formula	symmetry	system	method	remark	result	lab value
RbLi2VO4	I-42m	on the lattice of KLi2VO4	HSE	-	calculated minimum direct band gap 5.482 eV	-
B2 PdCu	Pm-3m, cubic	-	HSE	-	volume 13.5 Å³/atom	volume = 13.34 Å³/atom (diffraction)
tetragonal Au$_2$Cu$_2$SnSb	I4mm, tetragonal	-	GGA-PBEsol	without LO-TO splitting	maximum zone-center phonon frequency (no LO-TO splitting) 184 cm^-1	-
tetragonal MgCu$_2$GeTe$_4$	I-42m, tetragonal	-	PET-OMAD-S (machine-learned potential)	-	volume 28.0 Å³/atom	-
orthorhombic LaGe$_5$	Immm, orthorhombic	(100) in-plane biaxial strain of +2.25%	AM05	-	near-Fermi-level density of states (DOS, window half-width ≈ 0.2 eV) 0.448 states/eV per atom	-
InGaN2	P3m1	-3% uniaxial strain along [0001]	HSE	-	volume 13.2 Å³/atom	-
Ag5ScF8	C2/m	-	DFT-LDA	-	CBM effective mass 0.56 m_0	-
orthorhombic LaYO3	Pnma	-	HSE	-	calculated minimum direct band gap 6.353 eV	-
TaIrPtZn	I-4m2	-	vdW-DF	-	volume 15.8 Å³/atom	-
γ′-GaSe	-	-	r²SCAN0	-	calculated minimum direct band gap 2.591 eV	GaSe (ε, P-6m2): smallest direct gap = 2.03 eV (single crystal, optical absorption)
B2 RhAl	Pm-3m, cubic	under biaxial strain of -3% in the (110) plane, other dimensions fixed	rev-vdW-DF2	-	near-Fermi-level density of states (DOS, window half-width ≈ 0.2 eV) 0.276 states/eV per atom; avg. Fermi velocity v$_F$ 5.540 10⁵ m/s; E$_{strain}$ 38.74 meV per atom; ⟨σ$_∥$⟩ (tension positive) -16.71 GPa	-
trigonal BaZn$_2$Si$_2$	P-3m1, trigonal	-	r²SCAN	-	near-Fermi-level density of states (DOS, window half-width ≈ 0.2 eV) 0.582 states/eV per atom; intraband plasma frequency ω$_p$ (isotropic average) 4.500 eV; ħω_p,ab 4.720 eV; bare c-axis plasma frequency ω$_p$,c 4.023 eV; product of resistivity and electron mean free path, averaged over directions 14.11 10⁻¹⁶ Ω m²; ρλ figure of merit for basal-plane transport 13.09 10⁻¹⁶ Ω m²	-
Ti4ZrN4	I4/m	-3% biaxial strain in the (001) plane	GGA-PBEsol	-	lowest zone-centre optic mode frequency (negative when imaginary) 201.3 cm^-1	-
ScZr2Ga6	P6/mmm	-	SCAN+rVV10	-	calculated bandgap 0.00 eV	-
In6PSb5	C222	-	PET-OMat-S (machine-learned potential)	-	volume 34.7 Å³/atom	-
trigonal Sc$_2$GaAl$_3$N$_6$	P3m1, trigonal	-	DFT-LDA	-	calculated minimum direct band gap 1.780 eV	-
TiRh4Zn2Ge	P4/mmm	-	r²SCAN+D3(BJ)	-	volume 13.4 Å³/atom	-
Cd5STe4	R3m	-	GW (G0W0@r²SCAN)	-	calculated minimum direct band gap 1.201 eV	-
tetragonal Hf$_2$Ru	P4/mmm, tetragonal	at the lattice parameters of Ta$_2$Ru	DFT-LDA	-	near-Fermi-level density of states (DOS, window half-width ≈ 0.2 eV) 0.677 states/eV per atom	-
Pt5Al	Cmmm	-	GGA-PBEsol	-	lowest zone-centre optic mode frequency (negative when imaginary) 90.65 cm^-1	-
cubic RbPN$_2$	Fd-3m, cubic	-	HSE	-	calculated bandgap 4.40 eV	-
AlAsO4	Cmmm	-	mBJ	-	directional harmonic mean hole mass ⟨1/m$_h$*⟩⁻¹ 1.528 m_0	-
tetragonal Ag$_2$GaBSe$_4$	I-4, tetragonal	-	r²SCAN+D3(BJ)	doubtful	directional harmonic mean hole mass ⟨1/m$_h$*⟩⁻¹ 0.701 m_0	-
In2Ga3P3TeSe2	Pmm2	-	HISS	doubtful	calculated bandgap 0.75 eV	-
trigonal Mg$_2$Al$_2$S$_2$Se$_3$	P-3m1, trigonal	-4.5% strain applied along the [1-100] axis	HSE06+D3	-	mean lateral strain ε$_{lat}$ 1.138 %	-
orthorhombic PdInSn	Cmmm, orthorhombic	-	r²SCAN+SOC	-	volume 21.6 Å³/atom	-
SrPdO3	P6322	-	r²SCAN	-	static ε$_r$ 11.0	-
rhombohedral Cd$_5$ZnSSe$_5$	R3, rhombohedral	-	PET-MAD-S 1.6 (machine-learned potential)	-	lowest zone-centre optic mode frequency (negative when imaginary) 36.88 cm^-1	-
zinc-blende CdS	-	+1% strain applied along the [110] axis	r²SCAN	-	volume 25.5 Å³/atom	unstrained CdS (F-43m): volume = 24.81 Å³/atom (diffraction)
Ge2S3	C2/m	-	rVV10	doubtful: it relaxed to a cell whose proportions differ from the given one's by over 8%	elastic stiffness c33 45.35 GPa; elastic stiffness c44 5.57 GPa; Poisson's ratio (Hill) 0.356	Ge2S3 (amorphous): Poisson's ratio = 0.244 (glass)
In2AlGaS4	Cm	-	OFR2	-	volume 23.2 Å³/atom	-
Mg2SCl2	P-3m1	-	PET-OMAD-S+D3(BJ) (machine-learned potential)	-	bulk elastic modulus 38 GPa	-